tetragonal Ta4SeS [P4mm, No. 99], 2D slab, layer count 2 by DFT-PBEsol (remark: doubtful) => work function 3.8 eV
cubic Ba2Si (dibarium silicide) [Fm-3m, No. 225], (111) surface plane, film thickness 9.3 Å by hybrid DFT (HSE06) => calculated band gap 0.5 eV
B4 magnesia by SevenNet-0 (machine-learned potential) => volume 12 Å³ per atom; vs observed: MgO (Fm-3m): volume 9.34 Å³/atom (300 K, diffraction)
alpha-zirconium monosilicide [Pnma, No. 62], (100) surface plane, film thickness 6.9 Å by optB88-vdW => work function 3.1 eV